{"formula": "ordered Sn0.5Ge0.5O2 (010)", "sg": "Cmmm, orthorhombic", "case": "13.1-Å-thick slab", "xc": "DFT (PBEsol)", "ionisation energy [eV]": 7.47}
{"formula": "indium gallium aluminum nitride In2GaAlN4", "sg": "P3m1, trigonal", "case": "(11-20) facet, 5.1-Å-thick slab", "xc": "DFT (PBE)", "ionisation energy [eV]": 5.20}
{"formula": "diamond cubic elemental silicon (001)", "sg": "Fd-3m, cubic", "case": "8.2-Å-thick slab passivated with hydrogen", "xc": "DFT (PBE)", "ionisation energy [eV]": 5.16}
{"formula": "lanthanum copper oxyselenide (LaCuOSe)", "sg": "P4/nmm, tetragonal", "case": "(100) facet, 6.0-Å-thick slab", "xc": "vdW-DF-C09", "ionisation energy [eV]": 3.45}
{"formula": "titanium zirconium tin sulfide TiZrSnS6", "case": "two-dimensional structure", "xc": "r2SCAN meta-GGA", "ionisation energy [eV]": 6.64}
{"formula": "ordered HfS0.5Se1.5", "sg": "Pm, monoclinic", "case": "two-dimensional structure, layer count 2", "xc": "DFT-LDA", "ionisation energy [eV]": 5.82}
{"formula": "ordered SnS0.5Se0.5 (100)", "sg": "Pmn21, orthorhombic", "case": "8.2-Å-thick slab", "xc": "DFT-LDA", "ionisation energy [eV]": 5.25}
{"formula": "indium(II) sulfide (InS)", "case": "two-dimensional structure", "xc": "DFT (PBE)", "ionisation energy [eV]": 6.40}
{"formula": "SnGe4STe4", "sg": "R3m", "case": "(11-20) surface, 6.3 Å film", "xc": "r2SCAN meta-GGA", "ionisation energy [eV]": 4.78}
{"formula": "WMo2S6", "sg": "Cm", "case": "sheet, 2 layers", "xc": "HSE06 hybrid DFT", "remark": "doubtful", "ionisation energy [eV]": 5.82}
{"formula": "copper thiogallate (CuGaS2)", "sg": "P3m1, trigonal", "case": "(11-20) facet, 3.7-Å-thick slab", "xc": "DFT-LDA", "ionisation energy [eV]": 5.77}
{"formula": "Zn2HfSnO6", "sg": "P21/c", "case": "(010) surface, 10.7 Å film", "xc": "DFT (PBEsol)", "ionisation energy [eV]": 6.36}
{"formula": "anosovite-type tritantalum pentanitride (001)", "case": "10.2-Å-thick slab", "xc": "DFT (PBEsol)", "ionisation energy [eV]": 4.76, "experimental value": "Ta3N5 (orthorhombic, Cmcm): ionisation energy 6.2 eV (nanostructure, UPS)"}
{"formula": "Bi2Se3", "sg": "Pnma", "case": "(010) surface, 4.1 Å film", "xc": "DFT-LDA", "ionisation energy [eV]": 5.53}
{"formula": "CdSiCS", "sg": "P3m1", "case": "(11-20) surface, 10.0 Å film", "xc": "DFT (PBEsol)", "ionisation energy [eV]": 4.84}
{"formula": "α-quartz-type carbon dioxide (0001)", "case": "7.7-Å-thick slab", "xc": "DFT (PBEsol)", "ionisation energy [eV]": 9.22}